Computed values

Formula & Symmetry & System & Theory & Remark & Calculated smallest direct gap [eV] & experiment \\
\hline
akimotoite (magnesium metasilicate) & R-3 & (10-11) face, 7.9 Å slab & PBE0@PBE & - & 5.572 & bulk MgSiO3 (enstatite, Pbca): band gap 8.8 eV (300 K, normal-incidence specular reflectance) \\
rutile titanium dioxide & - & (100) face, 9.2 Å slab & r2SCAN meta-GGA & - & 2.816 & bulk TiO2 (rutile, P42/mnm): smallest direct gap 3.2 eV \\
KNaF2 & R-3m & (11-20) surface, 3.5 Å film & HSE06@PBE & - & 6.954 & - \\
Sc5AlN6 (scandium aluminum nitride) & C2/m & (100) face, 13.2 Å slab & DFT (PBE) & doubtful: the gap is so narrow that the bands may be crossed or inverted & 0.075 & - \\
GeSi5 & Imm2 & (100) face, H-passivated thin film, t = 5.8 Å & SCAN & - & 1.734 & - \\
zirconium disulfide (ZrS2) & Pca21 & (100) face, 6.4 Å slab & HSE06 hybrid DFT & - & 2.188 & - \\
Sc2SeTe2 & R-3m & isolated sheet, 1L nanosheet & PBE+D3(BJ) & doubtful: the gap is so narrow that the bands may be crossed or inverted & 0.890 & - \\
WMoO4Br4 & Pm & sheet, 2 layers & optB88-vdW & - & 0.791 & - \\
orthorhombic germanium monosulfide & Pnma & isolated sheet, 3 layers thick & HSE06@PBE & - & 2.002 & bulk GeS (Pnma): smallest direct gap 1.6 eV (single crystal, room-temperature absorption) \\
Janus SnSSe & P3m1 & sheet, 4 layers & PBE+D3(BJ) & - & 0.841 & - \\
H4NF-I & - & (10-10) face, 3.8 Å slab & r2SCAN meta-GGA & - & 6.569 & - \\
Al2CTe & R3m & (11-20) face, 7.2 Å slab & DFT (PBE) & - & 0.909 & - \\
3R-tungsten disulfide & R3m & isolated sheet, 2 layers thick & revTPSS & - & 1.793 & bulk WS2 (3R, R3m): smallest direct gap 2.06 eV (77 K, A exciton transition energy, exciton binding not added) \\
tin dioxide (SnO2) & - & (110)-oriented film, thickness: approx. 7 Å & DFT (PBE) & - & 1.579 & - \\
GaSe & P-6m2 & sheet, 4 layers & HSE06@PBE & - & 1.818 & bulk GaSe (ε, P-6m2): smallest direct gap 2.03 eV (single crystal, 300 K, from excitonic lineshape fit to absorption edge, E perpendicular to c, optical absorption) \\
hafnium oxide (HfO2) & P-3m1 & - & DFT (PBEsol) & - & 4.820 & HfO2 (monoclinic, P21/c): smallest direct gap 5.61 eV (powder, 300 K, diffuse reflectance) \\
magnesium oxide (MgO) & - & (0001)-oriented film, ca. 11 Å thick, outermost magnesium exchanged for zinc & MS2 & - & 2.140 & - \\
wurtzite CdTe & P63mc & - & PBE0@PBE & - & 2.088 & CdTe (P63mc): band gap 1.47 eV (film, UV-Vis absorption) \\
zirconia (ZrO2) & - & (001)-oriented film, ca. 8 Å thick, outermost zirconium exchanged for hafnium & r2SCAN meta-GGA & - & 3.798 & - \\
ordered In0.75Ga0.25Te0.5Se0.5 & C2 & (100) face, 4.1 Å slab & HSE06 hybrid DFT & doubtful: the cells may differ in a second way, such as a distortion that only some of them made, so their differences needn't come from the stated change & 2.279 & - \\
BiSbSe2Te & R3m & isolated sheet, 2 layers thick & DFT-LDA & - & 0.509 & bulk BiSbSe2Te (tetradymite solid solution, R-3m): band gap 0.3 eV (77 K, scanning tunneling spectroscopy) \\
InTaS2Se2 & Pm & isolated sheet, 1L nanosheet & DFT-LDA & - & 0.229 & - \\
rubidium hexafluorostannate (Rb2SnF6) & P-3m1 & (10-10) face, 10.7 Å slab & HSE06 hybrid DFT & - & 7.604 & - \\
Bi2Te2Se & R-3m & - & PBE+D3(BJ) & doubtful: the gap is so narrow that the bands may be crossed or inverted & 0.043 & band gap 0.3 eV (kawazulite, rhombohedral tetradymite-type, single crystal, 295 K, infrared reflectance with Kramers-Kronig analysis) \\
GaAl2P3 & Imm2 & - & HSE06@PBE & - & 2.630 & - \\
beta-silicon nitride & - & - & PBE+D3(BJ) & - & 4.362 & Si3N4 (Fd-3m): band gap 5.05 eV \\
ordered Ge0.5Si0.5O2 & P-421m & - & HSE06@PBE & - & 4.958 & - \\
Ga2AlB2P5 & R3m & - & r2SCAN meta-GGA & - & 0.952 & - \\
BaAg2TiS4 (barium silver titanium sulfide) & I222 & (010) face, 10.5 Å slab & HSE06 hybrid DFT & - & 1.746 & - \\
ordered Rb0.5Li0.5F & C2/c & - & HSE06@PBE & - & 8.659 & - \\
Zn2As3I & C2/c & - & MS2 & - & 1.474 & - \\
rock-salt yttrium nitride & - & (110) face, 10.3 Å slab & DFT (PBE) & - & 0.656 & bulk YN (Fm-3m): smallest direct gap 1.45 eV (powder, optical absorption edge) \\